DFT results

ordered W<sub>0.5</sub>Mo<sub>0.5</sub>S<sub>2</sub> in Cm, monoclinic by PET-MAD-S 1.6+D3(BJ) (machine-learned potential) => formation enthalpy -1.0 eV atom⁻¹
ordered Sc<sub>0.6</sub>Al<sub>0.2</sub>In<sub>0.2</sub>N in Cm, monoclinic by r2SCAN (remark: doubtful: it includes the strain energy of another functional's geometry) => alloy formation enthalpy from the C2/m parent compounds Sc<sub>3</sub>In<sub>2</sub>N<sub>5</sub> and Sc<sub>3</sub>Al<sub>2</sub>N<sub>5</sub> 27.92 meV atom⁻¹
ordered HfS<sub>1.5</sub>Se<sub>0.5</sub> in Cm, monoclinic by r2SCAN+rVV10 (remark: doubtful) => electron effective mass 0.54 m_0
(110)-oriented chalcopyrite AlAgSe<sub>2</sub> surface in I-42d, tetragonal, 6.3 Å film by HSE06@PBE => calculated band gap E<sub>g</sub> 2.1 eV; vs observed: bulk AlAgSe2 (I-42d): band gap 2.55 eV
(110)-oriented Au surface in Im-3m, cubic, 4.7 Å film by AM05 => electron work function 5.4 eV; vs observed: Au (fcc, Fm-3m): work function 5.37 eV ((110) face)
(10-10)-oriented Ti<sub>3</sub>CN<sub>2</sub> surface in P-3m1, trigonal, 10.4 Å film by LDA => DOS within ~0.2 eV of E<sub>F</sub> 0.384 states/eV per atom
ordered GaSe<sub>0.5</sub>S<sub>0.5</sub> in R3m, rhombohedral, 2D sheet, 2 layers by HSE06@PBE (remark: doubtful) => CBM depth below vacuum 3.9 eV
EuMg<sub>2</sub>Bi<sub>2</sub> intermetallic in P-3m1, trigonal by PBEsol => total magnetic moment per atom 1.4 μ_B/atom; vs observed: saturation moment per atom 1.36 μB (trigonal CaAl2Si2-type, single crystal, 2 K, SQUID magnetometry)
Al3In3WO12 in R3 by PBEsol => harmonic average of the effective mass of holes over crystal directions 6.092 m_0
3R-In<sub>2</sub>ZnS<sub>4</sub> by PBE+D3(BJ) => formation enthalpy -0.7 eV atom⁻¹
ordered Ga<sub>0.75</sub>Al<sub>0.25</sub>N in Cm, monoclinic, V<sub>Al</sub> (q = 0) defect (site 1 of 2), 32-atom cell, from the pure elements by PBE => ΔE<sub>f</sub> 8.7 eV
NiB in Cmcm, (001) surface, 5.9 Å film by PBE (remark: doubtful: it includes the strain energy of another functional's geometry) => surface energy σ 2.6 J m⁻²
(11-20)-oriented ordered InP<sub>0.6</sub>As<sub>0.4</sub> surface in R3m, rhombohedral, 4.2 Å film by PBEsol+D3(BJ) (remark: doubtful: it includes the strain energy of another functional's geometry) => surface energy σ 0.7 J m⁻²
bulk Janus 3R-MoSSe, 2D sheet, 3 layers by LDA => harmonic average of the effective mass of holes over crystal directions 0.942 m_0
Y2Si3N4O3 in P-421m, (100) surface, 7.6 Å film by WC => CBM depth below vacuum 2.9 eV
TaW in Pm-3m, (110) surface, 6.9 Å film by PBE => DOS within ~0.2 eV of E<sub>F</sub> 0.926 states/eV per atom